Compound & Symmetry & Method & Remark & Result & lab value \\
\hline
rhombohedral GeSb$_2$Te$_4$(0001) with an orthorhombic ZrGe$_2$(021) overlayer & - & r2SCAN+rVV10 & - & shortest distance across 2.88 Å; interface dipole 0.295 eV & - \\
InSe(0001) (P6$_3$/mmc) with a SnSe(100) (Pnma) overlayer & - & r2SCAN+rVV10 & - & work of separation 0.281 J/m²; shortest distance across 3.42 Å; interface dipole -0.0250 eV & - \\
tetragonal FePt(101)/tetragonal MgF$_2$(101) Schottky contact & - & r2SCAN+rVV10 with HSE06 band edges & this method failed a lab check: a barrier's change between two metals on one substrate & electron barrier 3.38 eV; hole barrier 6.26 eV & - \\
SrIn$_2$P$_2$ & P6$_3$/mmc, No. 194 & r2SCAN+rVV10 & - & volume 26.1 Å³/atom & volume = 25.86 Å³/atom (90 K, diffraction) \\
hexagonal SrP(10-10) with a cubic LaPd$_3$(110) overlayer & - & r2SCAN+rVV10 & this method failed a lab check: work of separation & work of separation 2.21 J/m² & - \\
orthorhombic ZnGeN$_2$(100) deposited on cubic HfO$_2$(111), fit 2 & - & r2SCAN+rVV10 with HSE06 band edges & - & valence offset (film less substrate) 1.60 eV; conduction offset (film less substrate) -0.565 eV & - \\
cubic MgSe(100) with an α-W(110) overlayer & - & r2SCAN+rVV10 & this method failed a lab check: work of separation & work of separation 1.50 J/m² & - \\
B3 BeTe(110) deposited on tetragonal BaTiO$_3$(110), fit 3 & - & r2SCAN+rVV10 with HSE06 band edges & - & valence offset (film less substrate) 3.05 eV; conduction offset (film less substrate) 2.15 eV & - \\
cubic InP(100) with a cubic PrN(100) overlayer & - & r2SCAN+rVV10 & - & shortest distance across 1.72 Å; interface dipole -1.68 eV & - \\
rhombohedral PdCoO$_2$(0001) with a cubic TaIr$_3$(111) overlayer & - & r2SCAN+rVV10 & - & work of separation 5.69 J/m²; shortest distance across 2.72 Å; contact potential 0.817 eV & - \\
hexagonal ZnO(10-10) deposited on pyroxene-type BiGaO$_3$(010), fit 3 & - & r2SCAN+rVV10 with HSE06 band edges & - & valence offset (film less substrate) -0.329 eV; conduction offset (film less substrate) -0.749 eV & - \\
Nb3Te & Pm-3n & r2SCAN meta-GGA & - & bulk modulus 176 GPa & - \\
tetragonal ZnGeP$_2$(101) with a hexagonal Mo$_2$GaC(0001) overlayer & - & r2SCAN+rVV10 & - & shortest distance across 2.39 Å; interface dipole 0.0805 eV & - \\
rhombohedral LaAlO$_3$(11-20) with a tetragonal Cu$_2$HgGeS$_4$(110) overlayer, fit 2 & - & r2SCAN+rVV10 & - & work of separation 0.839 J/m²; shortest distance across 1.87 Å; interface dipole 0.119 eV & - \\
ordered Hf$_{0.5}$Ti$_{0.5}$N & R-3m, No. 166 & r2SCAN meta-GGA & - & volume 10.6 Å³/atom & - \\
trigonal B$_2$O$_3$(10-11) with a cubic NiMnSb(110) overlayer, fit 2 & - & r2SCAN+rVV10 & - & shortest distance across 2.16 Å; interface dipole -0.0348 eV & - \\
Pnnm NiSb2(101) on P63/mmc Dy(10-11) & - & r2SCAN+rVV10 & - & work of separation 2.53 J/m²; shortest distance across 2.95 Å; contact potential 1.44 eV & - \\
cubic Ge(100) with a cubic PrN(100) overlayer & - & r2SCAN+rVV10 & - & work of separation 0.615 J/m²; shortest distance across 3.24 Å; interface dipole -1.80 eV & - \\
trigonal ZrS$_2$(0001) deposited on hexagonal ZnS(10-10) [4H polytype] & - & r2SCAN+rVV10 with HSE06 band edges & - & valence offset (film less substrate) -0.557 eV; conduction offset (film less substrate) -2.33 eV & - \\
tetragonal CuInSe$_2$(101) with a rhombohedral Sr$_2$NI(0001) overlayer & - & r2SCAN+rVV10 & - & work of separation 0.351 J/m²; shortest distance across 2.90 Å; interface dipole -0.383 eV & - \\
tetragonal AcOCl(001) deposited on hexagonal MoTe$_2$(0001) & - & r2SCAN+rVV10 with HSE06 band edges & - & valence offset (film less substrate) -2.65 eV; conduction offset (film less substrate) 1.83 eV & - \\
Pm-3m ScPd3(100) on Pm-3m SrTiO3(100) & - & r2SCAN+rVV10 & this method failed a lab check: work of separation & work of separation 2.01 J/m² & - \\
tetragonal BaCu$_2$O$_2$(001) with an orthorhombic Sr$_3$P$_4$(110) overlayer & - & r2SCAN+rVV10 & - & work of separation 1.29 J/m²; shortest distance across 2.14 Å; interface dipole 0.743 eV & - \\
CrO3 & Ama2 & r2SCAN+rVV10 & - & magnetic moment 0.00 μB/atom & - \\